mBEEF run on Ag1 La1 S1 [P4/nmm] finished: density of states within about 0.2 eV of the Fermi energy = 0.149 states/eV per atom
TM run on Al1 Co3 Ti2 [P4/mmm], (001) biaxial strain, ε = -2.25% finished: density of states within about 0.2 eV of the Fermi energy = 0.506 states/eV per atom, spin polarisation of the electronic states near the Fermi level = 61.93 %, maximum site-projected spin moment = 1.032 μB
AM05 run on Ag1 Au2 Cu1 Sn2 [Immm], -2% [100] uniaxial strain (remark: doubtful: it relaxed to a cell whose proportions differ from the given one's by over 8%) finished: density of states within about 0.2 eV of the Fermi energy = 0.319 states/eV per atom, strain energy per atom = 0.340 meV atom⁻¹, uniaxial stress σ (positive in tension) = -0.430 GPa
WC run on trigonal BaSi2 [P-3m1], -0.75% biaxial strain in the (11-20) plane finished: density of states within about 0.2 eV of the Fermi energy = 0.282 states/eV per atom, average electron speed at the Fermi level = 6.115 10⁵ m/s
LDA run on TiCoGe [P-62m], at 2.5 GPa finished: density of states within about 0.2 eV of the Fermi energy = 0.917 states/eV per atom, maximum site-projected spin moment = 0.000 μB
r2SCAN run on Cu1 Ni1 Y1 Zn1 [R3m], -2% [112̄0] uniaxial strain finished: density of states within about 0.2 eV of the Fermi energy = 0.542 states/eV per atom, average electron speed at the Fermi level = 5.435 10⁵ m/s, strain energy per atom = 2.567 meV atom⁻¹, uniaxial stress σ (positive in tension) = -2.528 GPa
PBEsol run on Ni7 Rh1 [Fm3̄m], (001) biaxial strain, ε = -0.8% finished: density of states within about 0.2 eV of the Fermi energy = 1.683 states/eV per atom, spin polarisation of the electronic states near the Fermi level = -61.88 %, maximum site-projected spin moment = 0.764 μB, spin-orbit-induced magnetic anisotropy energy (positive for an easy axis) = -0.008 meV atom⁻¹, volumetric magnetocrystalline anisotropy K_mc (positive for easy axis, negative for easy plane) = -0.123 MJ/m³, orbital magnetic moment μ_L of the most magnetic species = 0.047 μB
PBEsol run on AgCu7 [P-6m2], at 3 GPa finished: density of states within about 0.2 eV of the Fermi energy = 0.316 states/eV per atom
PBEsol run on PtNi [R-3m] finished: density of states within about 0.2 eV of the Fermi energy = 1.473 states/eV per atom, average electron speed at the Fermi level = 3.360 10⁵ m/s, spin polarisation of the electronic states near the Fermi level = -66.34 %, maximum site-projected spin moment = 0.799 μB [experiment: Ni0.5Pt0.5 (alloy, Fm-3m): ordered moment 0.28 μB (for Ni, magnetic diffuse neutron scattering)]
HSE06 run on Al1 C1 Ni2 Ru1 [P4/mmm] finished: density of states within about 0.2 eV of the Fermi energy = 0.305 states/eV per atom, arithmetic mean of the Voigt and Reuss shear moduli = 105.0 GPa, Young's modulus (Voigt–Reuss–Hill average) = 275.4 GPa, elastic constant C11 = 369.0 GPa, elastic constant C12 = 190.3 GPa, elastic constant C13 = 127.6 GPa
r2SCAN run on Ce2Ru2Al2C [C2/m], -1% uniaxial strain along [100] (remark: doubtful: the cells may be in different spin or electronic states, so their differences needn't come from the stated change) finished: density of states within about 0.2 eV of the Fermi energy = 1.099 states/eV per atom, spin polarisation of the electronic states near the Fermi level = 50.39 %, maximum site-projected spin moment = 0.710 μB
HSE06 run on MgIr2Pb2 [Pmmn], on the lattice of MgIr2Sn2 finished: density of states within about 0.2 eV of the Fermi energy = 0.335 states/eV per atom
r2SCAN run on Al1 Ge2 Pt7 [I4/mmm] finished: density of states within about 0.2 eV of the Fermi energy = 0.414 states/eV per atom
PBEsol run on Cr2 Ti1 V5 [I4/mmm] finished: density of states within about 0.2 eV of the Fermi energy = 1.540 states/eV per atom, Young's modulus (Voigt–Reuss–Hill average) = 105.4 GPa, elastic constant C11 = 300.3 GPa, elastic constant C12 = 151.2 GPa, elastic constant C13 = 149.1 GPa, elastic constant C33 = 298.0 GPa
r2SCAN run on Ag1 In5 La1 [P4/mmm], (001) biaxial strain, ε = -2.25% (remark: doubtful) finished: density of states within about 0.2 eV of the Fermi energy = 0.399 states/eV per atom
AM05 run on In2 La6 N1 [Fm3̄m] finished: density of states within about 0.2 eV of the Fermi energy = 0.918 states/eV per atom